Computed values

tetragonal UAsS (space group I4/mmm)
functional: r2SCAN
bulk modulus: 88 GPa
lab value: UAsS (P4/nmm): bulk modulus 105 GPa

triclinic C52H46S4 (space group P-1)
functional: HSE06+D3
remark: doubtful
hole mass (harmonic mean over directions): 9.175 m_e

orthorhombic GaAlTe3 (space group Cmc21)
functional: AK13
calculated smallest direct gap: 1.576 eV

rhombohedral Sc8ZrN6 (space group R-3), P = 1.5 GPa
functional: HSE06
density of states within about 0.4 eV of the Fermi level: 0.263 states/eV per atom

orthorhombic Fe5Al3 (space group Cmmm), uniaxial [001] strain of -1.5%
functional: MEAM (force field)
energy relative to the unstrained cell: 1.500 meV/atom
uniaxial stress, positive in tension: -2.580 GPa

rhombohedral AuInO2 (space group R-3m)
functional: LDA
lowest optical phonon at the zone centre (negative if imaginary): 92.78 cm⁻¹

FeCl2 (space group R-3m)
functional: rev-vdW-DF2
density: 3.451 g/cm³
mean distance to the nearest neighbour: 2.449 Å
lattice constant a: 3.471 Å
lattice constant c: 17.54 Å
mean distance from the Fe site to its 6 nearest neighbours: 2.449 Å
lab value: density 3.16 g/cm³ (lawrencite, specific gravity), a = 3.593, c = 17.58 Å (lawrencite, rhombohedral)

Ti5C2N3 (space group Immm)
functional: PBEsol
lowest optical phonon at the zone centre (negative if imaginary): 179.4 cm⁻¹

trigonal ordered In0.75Al0.25P0.75As0.25 (space group P3m1), (0001) in-plane biaxial strain of -2.25%
functional: r²SCAN+D4
calculated band gap: 1.03 eV

AuIn2 (space group Pnma), -2% biaxial strain in the (010) plane
functional: r2SCAN
volume: 22.3 Å³ per atom
lab value: unstrained AuIn2 (Fm-3m): volume 22.91 Å³/atom (diffraction)

monoclinic Ag2CuS2 (space group P21/c), P = 16 GPa
functional: PBEsol
density of states within about 0.2 eV of the Fermi level: 0.345 states/eV per atom

triclinic C12H16Cl2AuN4O2 (space group P-1), (001) in-plane biaxial strain of +0.8%
functional: HSE06+D3(BJ)
volume: 10.3 Å³ per atom

tetragonal RhNi6Ag (space group P4/mmm)
functional: r2SCAN
density of states within about 0.2 eV of the Fermi level: 0.964 states/eV per atom
spin polarisation near the Fermi level: -69.76 %
largest spin moment on one atom: 0.936 μB

InGaAl6As8 (space group Cm)
functional: PBEsol
hole mass (harmonic mean over directions): 0.218 m_e

CaLaPd2As2 (space group P-3m1), -2.25% biaxial strain in the (0001) plane
functional: PBEsol
volume: 20.7 Å³ per atom

tetragonal SrPtTl6 (space group P4/mmm)
functional: AM05
remark: doubtful: it includes the strain energy of another functional's geometry
energy of formation: -0.09 eV per atom

hexagonal MoSi2 (space group P6422), lattice parameters set to TaSi2 values
functional: PBEsol
median energy of the optical transitions: 2.358 eV

orthorhombic Co5Ga6 (space group Immm), uniaxial [100] strain of -1%
functional: PBEsol
volume: 12.3 Å³ per atom

cubic Zr2Mn6B (space group Fm-3m), UUD spin structure
functional: WC
remark: doubtful: it includes the strain energy of another functional's geometry
energy relative to the parallel start: 65.73 meV per Mn atom

hexagonal WFe5 (space group P-62m)
functional: PET-OMat-S (machine-learned potential)
volume: 11.3 Å³ per atom

tetragonal Sc4CP2 (space group I4/mmm)
functional: r2SCAN
elastic constant C33: 237.6 GPa
elastic constant C44: 42.52 GPa
Poisson's ratio (Hill average): 0.258
longitudinal speed of sound in a polycrystal: 7.399 km/s
transverse speed of sound in a polycrystal: 4.229 km/s
elastic Debye temperature: 536.1 K

rhombohedral PbZrO3 (space group R-3c)
functional: TASK
mean electron mass: 0.45 electron masses

orthorhombic Y4Co3Zn (space group Pmm2), (010) in-plane biaxial strain of -0.5%
functional: r2SCAN
remark: doubtful: it relaxed to a cell whose proportions differ from the given one's by over 8%
net moment: 0.22 μB per atom

orthorhombic TiSe5 (space group Cmcm)
functional: r²SCAN+D3(BJ)
lattice constant a: 3.562 Å
lattice constant b: 13.40 Å
lattice constant c: 12.13 Å
density: 5.076 g/cm³
mean distance to the nearest neighbour: 2.491 Å
shortest distance from Se to its first shell of neighbours: 2.330 Å